Crystal	Space group	Case	experiment	Theory	Result
h-ScN	-	initially P63/mmc	ScN (Fm-3m): volume 10.94 Å³/atom (diffraction)	PET-OMat-S+D3(BJ) (machine-learned potential)	volume 13.3 Å³/atom
ZrCoGe2Si2	C2, #5	-	-	DFT-PBEsol	mean distance from the Co site to its 10 nearest neighbours 2.731 Å